According to PBEsol, Ba2AlSbO6 in Fm-3m has a volume of 12.5 Å³/atom. According to PBEsol, Ba2PdS in R-3m has a volume of 32.6 Å³/atom. At the PET-OMAD-S (machine-learned potential) level, SrP in P6_3/mmc (relaxed from the NiAs structure type) shows a volume of 28.4 Å³/atom. In experiments on SrP (P-62m), the volume is 28.14 Å³/atom (diffraction). At the PBEsol level, Cu4AuIn in C2/m shows a volume of 13.9 Å³/atom. At the MACE-MPA-0 (machine-learned potential) level, TiPdSi in P6_3mc (remark: doubtful: it relaxed to a cell whose proportions differ from the given one's by over 8%) shows a volume of 14.9 Å³/atom. According to r2SCAN, ScMnAu2 in P4/mmm (remark: not the ground state) has a volume of 18.1 Å³/atom. According to rVV10, C2HCl5 in Pnma (at 1 GPa) has a volume of 19.3 Å³/atom. According to Stillinger-Weber (force field), Zn4SSe3 in Pc has a volume of 22.1 Å³/atom. According to MACE-MPA-0 (machine-learned potential), VW in Cmmm has a volume of 14.9 Å³/atom. At the PET-MAD-S 1.6 (machine-learned potential) level, Sn5STe4 in Imm2 (-1.5% (100) biaxial strain) shows a volume of 31.0 Å³/atom. At the MS0 level, La2AsTe in P6_3/mmc shows a volume of 31.9 Å³/atom. At the vdW-DF2 level, B4N3P in Amm2 shows a volume of 7.7 Å³/atom.